Simulation summary

| Formula | Space group | System | Method | Remark | Total magnetic moment per atom [Bohr magnetons per atom] | lab value |
|---|---|---|---|---|---|---|
| ZnMnF4 | P1 | - | hybrid DFT (HSE06) | not the ground state | 0.8 | - |
| InCo | C2/m | - | HSE12 | - | 0.9 | - |
| InMoMg2O6 | R3 | +1% (0001) biaxial strain | hybrid DFT (HSE06) | - | 0.1 | - |
| MnBAsO | Pmc2_1 | under 12 GPa | hybrid DFT (HSE06) | - | 0.0 | - |
| Pd2Co5W | Fmmm | - | DFT (LDA) | - | 0.6 | - |
| TiYF6 | Fm-3m | -0.5% (110) biaxial strain | WC | - | 0.1 | - |
| H4CrO2Cl2 | C2/m | ↑↑↓ | DFT-PBEsol | - | 0.1 | - |
| cubic FeBaO3 | Pm-3m | -1.2% strain applied along the [001] axis | DFT (r2SCAN) | - | 0.8 | unstrained FeBaO3 (cubic perovskite, Pm-3m): saturation moment per atom = 0.7 μB (powder, in a saturating field, magnetisation) |
| B2 NiMn | Pm-3m | - | hybrid DFT (HSE06) | - | 2.5 | - |
| Mn4KAs3 | P4/mmm | - | DFT (r2SCAN) | - | 2.2 | - |
| Ti2TaSe6 | C2/m | with the lattice vectors of TaSn2Se6 | DFT (r2SCAN) | - | 0.1 | - |
| NiPt2Fe | P2/m | - | AM05 | - | 1.1 | - |
| Fe4CoPdMn2 | I4/mmm | - | DFT-PBEsol | doubtful | 0.7 | - |
| ReF6 (rhenium hexafluoride) | R-3 | under 2 GPa | DFT (LDA) | - | 0.1 | - |
| Ba2NiWO6 | Fm-3m | - | PBEsol+U | - | 0.2 | - |
| Ba2CoZnO2S2 | P3m1 | +1.2% biaxial strain in the (0001) plane | hybrid DFT (HSE06) | - | 0.4 | - |